Calculated properties

## orthorhombic AgAu3In3Sb2 (C2221, no. 20)
r2SCAN results
atomic volume: 24.0 Å^3/atom

## rhombohedral AgF6Tc (R-3, no. 148)
PET-MAD-S 1.6 (machine-learned potential) results
atomic volume: 14.5 Å^3/atom

## anti-CdCl2-type CY2
BEEF-vdW results
atomic volume: 22.9 Å^3/atom
experiment: volume 22.71 Å³/atom (diffraction)

## rhombohedral Co3Fe3Pt2 (R-3m, no. 166)
EAM (force field) results
atomic volume: 11.6 Å^3/atom

## orthorhombic P3SSc4 (Cmmm, no. 65), -0.8% equibiaxial strain in (100)
r2SCAN+D3(BJ)-ATM results
atomic volume: 18.1 Å^3/atom

## orthorhombic AgCa2Cu3Ni6 (Imm2, no. 44), uniaxially strained by +1.5% along [001]
r2SCAN results
atomic volume: 14.4 Å^3/atom

## tetragonal Al2GeO (I-42d, no. 122)
r2SCAN results
atomic volume: 15.7 Å^3/atom

## monoclinic Ge4NiPtRu2 (Pm, no. 6)
r2SCAN results
atomic volume: 14.9 Å^3/atom

## monoclinic Si (C2/m, no. 12)
PET-OMat-S (machine-learned potential) results
atomic volume: 21.9 Å^3/atom
experiment: Si (Fd-3m): volume 20.02 Å³/atom (diffraction)

## orthorhombic CoNi2Pt3Si3 (Imm2, no. 44), uniaxially strained by +1% along [001]
HSE06 results
atomic volume: 13.3 Å^3/atom

## rhombohedral Pb2S5Zn3 (R3m, no. 160), pressure: 3 GPa
PET-OMAD-S+D3(BJ) (machine-learned potential) results
atomic volume: 22.0 Å^3/atom

## orthorhombic ordered Cd0.2Hg0.8Se0.6S0.2Te0.2 (C2221, no. 20), -2% equibiaxial strain in (010)
PBEsol results
atomic volume: 28.7 Å^3/atom

## trigonal Se2Te4Ti2Zr (P3m1, no. 156)
r2SCAN+rVV10 results
atomic volume: 27.8 Å^3/atom

## orthorhombic BiCu3InSn3 (Pmm2, no. 25), pressure: 3 GPa
PBEsol results
atomic volume: 21.0 Å^3/atom

## orthorhombic CoMoRu2 (Pmm2, no. 25)
HSE06 results
atomic volume: 12.9 Å^3/atom

## NbCoCu4 (F-43m)
HSE06 results
atomic volume: 12.4 Å^3/atom